Calculated properties

[rigid-ion Morse (force field)] MgO₃Si (R3c), uniaxial [1-100] strain of -2.4%: atomic volume = 8.8 A^3/atom [lab value: unstrained MgO3Si (Pbca): volume = 10.41 Å³/atom (diffraction)]
[MACE-MPA-0+D3(BJ) (machine-learned potential)] PtO2, sheet, +0.8% biaxial strain in its plane: lowest Γ-point phonon frequency excluding acoustic modes (imaginary reported as negative) = 457.0 1/cm
[PBEsol+SOC] MgAg3 (Pm-3m), on the lattice of MgPd3: mean density of states in a window of roughly ±0.2 eV centred on E_F = 0.270 states/eV per atom, average electron speed at the Fermi level = 12.28 10⁵ m/s
[PBE] BC₂N (Pmm2), uniaxial [010] strain of +3%: unit-cell parameter a = 2.538 Å, length of lattice vector b = 2.643 Å, c-axis length = 3.629 Å, ρ = 3.332 g cm⁻³, mean nearest-neighbour distance = 1.550 Å, shortest center-to-vertex distance in the C coordination polyhedron = 1.526 Å
[PBEsol] tetragonal F₂HK, ε = +1.5% along [110], all other strain components zero: static relative permittivity = 6.3
[WC] α-CaH₂, (010) biaxial strain, ε = -0.8%: theoretical energy gap = 2.83 eV
[LDA] Cu3Au-type Ag₃Au: mean density of states in a window of roughly ±0.2 eV centred on E_F = 0.256 states/eV per atom, average electron speed at the Fermi level = 10.82 10⁵ m/s, G_H = 38.70 GPa, modulus of elasticity (Hill average) = 107.0 GPa, c11 = 180.7 GPa, c12 = 138.2 GPa
[PBE] WMoN2 (P-3m1), +1% biaxial strain in the (0001) plane: mean density of states in a window of roughly ±0.2 eV centred on E_F = 0.450 states/eV per atom, average electron speed at the Fermi level = 7.108 10⁵ m/s, strain-induced change in total energy = 3.921 meV atom⁻¹, average in-plane stress (tensile positive) = 6.206 GPa
[SevenNet-0 (machine-learned potential)] HfW2CN2 (P3m1) (remark: doubtful: it relaxed to a cell whose proportions differ from the given one's by over 8%): lowest Γ-point phonon frequency excluding acoustic modes (imaginary reported as negative) = -53.02 1/cm
[rev-vdW-DF2] MoSnTe₄ (P3m1): theoretical energy gap = 0.00 eV
[PBEsol] O₁₀SbTa₃ (Pm), ε = +1.6% along [100], all other strain components zero (remark: doubtful): hole effective mass m_h* harmonically averaged over directions = 4.784 m0
[r²SCAN] PbSi (F-43m): mean density of states in a window of roughly ±0.2 eV centred on E_F = 0.079 states/eV per atom
[PBE] AlCo₂Cu₂ (I4/mmm): magnetic moment per atom = 0.27 μB/atom
[PBEsol] TaNbC (P3m1), +3% uniaxial strain along [0001]: mean density of states in a window of roughly ±0.4 eV centred on E_F = 0.368 states/eV per atom
[optB88-vdW] NaO₆YZr₂ (Fm-3m): electron effective mass m* = 0.52 m0
[PBEsol] anatase-type ZrO2 (I41/amd): lowest Γ-point phonon frequency excluding acoustic modes (imaginary reported as negative) = 125.4 1/cm